Simulation summary

Crystal & Symmetry & System & expt. & Functional & Volume [Å³/atom] \\
\hline
Cs₄BiCu₆SbF₂₂ & Cm & - & - & hybrid DFT (HSE06) & 18 \\
wurtzite LiCl & - & - & LiCl (Fm-3m): volume 17.00 Å³/atom (diffraction) & DFT (r2SCAN) & 20 \\
InTa₃N₆ & C2/m & NSP calculation & - & DFT (r2SCAN) & 13 \\
Sc2SbTe5 & Pm & - & - & r2SCAN+rVV10 & 31 \\
Ti₃NbGe₂ & Pm & - & - & DFT (r2SCAN) & 16 \\
ordered Cs₀.₄K₀.₂Li₀.₄I & C2/m & - & - & DFT (r2SCAN) & 42 \\
Tl₄TiO₄ & C2/m & - & - & DFT (r2SCAN) & 22 \\
K9Sr2Si3O12(NO3) & R3 & - & - & DFT (r2SCAN) & 17 \\